## CaCuO2 (P4/mmm), +1% biaxial strain in the (100) plane
SOGGA results
remark: without LO-TO splitting
highest optical phonon frequency at Γ: 625 cm-1
observed: CaCuO2 (infinite-layer, P4/mmm): highest zone-centre phonon = 573 cm⁻¹ (film, 300 K, infrared reflectivity)

## HfZrRh2As2 (P-4m2, no. 115)
PBEsol results
Debye characteristic temperature from elastic data: 324.3 K

## LaZn2HgSi (I4mm, no. 107)
optB86b-vdW results
D(E) averaged from about 0.2 eV below to about 0.2 eV above EF: 0.260 states/eV per atom

## Rb2VF4 (I4/mmm, no. 139), +1% equibiaxial strain in (001)
MACE-MPA-0+D3(BJ) (machine-learned potential) results
ω_max(Γ) of the simulation cell: 448.5 cm-1
ΔE vs. the undeformed cell: 1.198 meV/atom
average in-plane stress (σxx + σyy)/2 (tensile > 0): 1.040 GPa

## B1 AlN
G0W0+BSE results
index of refraction at 589 nm (excitons included): 2.372
observed: AlN (wurtzite, P63mc): refractive index = 2.15 (300 K, infrared)

## Zn3Se2Te (Imm2)
LDA results
transverse sound velocity vt of the polycrystalline aggregate: 2.260 km/s
Debye characteristic temperature from elastic data: 263.5 K

## Ba3GeO (Imma)
r2SCAN+rVV10 results
average volume per atom: 30.4 Å3/atom

## In5GaAsPSb4 (Cm, no. 8), under uniaxial strain of -0.5% in the [100] direction
PET-MAD-S 1.6 (machine-learned potential) results
remark: without LO-TO splitting
highest optical phonon frequency at Γ: 291 cm-1

## Mn4RhAu3 (I4/mmm)
PBEsol results
remark: not the ground state
net magnetic moment μ: 2.07 μB per atom

## AgSnP (R3m, no. 160)
PBEsol results
remark: without LO-TO splitting
highest optical phonon frequency at Γ: 388 cm-1

## Cs2PbCl2At2 (I4/mmm), at 1.5 GPa
rSCAN results
average volume per atom: 41.8 Å3/atom

## B2 CoFe (Pm-3m), -3% biaxial strain in the (111) plane
HSE06 results
softest optical mode frequency at q = 0 (negative if unstable): 268.6 cm-1

## YPdP (P6_3/mmc, no. 194), +3% equibiaxial strain in (0001)
LDA results
remark: doubtful: the average over energy may be far from the value at the Fermi level itself, and can even change the other way
D(E) averaged from about 0.2 eV below to about 0.2 eV above EF: 0.367 states/eV per atom

## NiAuIn2 (R3m, no. 160)
HISS results
calculated bandgap: 0.00 eV

## ZnCd2Al2Se6 (P1, no. 1)
HSE06 results
calculated min. direct gap: 2.529 eV

## GaAlBSb3 (Cm, no. 8)
r2SCAN results
unit-cell edge length a: 7.167 Å
b-axis lattice constant: 4.140 Å
c: 10.30 Å
mass density: 5.140 g/cm³
nearest-neighbor distance averaged over all atoms: 2.475 Å
mean interatomic distance between gallium and its 4 nearest neighbouring atoms: 2.601 Å

## Ta3CuZn2 (P4/mmm, no. 123)
AM05 results
D(E) averaged from about 0.2 eV below to about 0.2 eV above EF: 0.549 states/eV per atom

## GaAl2P3 (Immm, no. 71), using the GaAl2As3 cell parameters
PET-OMAD-S (machine-learned potential) results
remark: without LO-TO splitting
highest optical phonon frequency at Γ: 213 cm-1

## AgMg2Ga (R3m, no. 160)
LDA results
heat of formation: -0.10 eV atom⁻¹

## Ta2Si3C5 (P3m1, no. 156), -2.25% uniaxial deformation along [0001], cell otherwise fixed
MS-B86bl results
D(E) averaged from about 0.2 eV below to about 0.2 eV above EF: 0.277 states/eV per atom
ΔE vs. the undeformed cell: 7.708 meV/atom
tension-positive uniaxial stress: -9.280 GPa

## SrGeAs2O8 (C2/m)
mTASK results
calculated bandgap: 5.06 eV

## ScMo5 (C2/m, no. 12), +1.5% (001) biaxial strain, out-of-plane dimension fixed
SevenNet-0 (machine-learned potential) results
softest optical mode frequency at q = 0 (negative if unstable): 21.48 cm-1

## MgZrRhZn (F-43m, no. 216)
r2SCAN results
EPC constant λ: 0.599
average distance an electron travels between collisions at 300 K: 3.201 nm

## HgZn2SSe2 (P3m1, no. 156)
MS-B86bl results
heat of formation: -0.46 eV atom⁻¹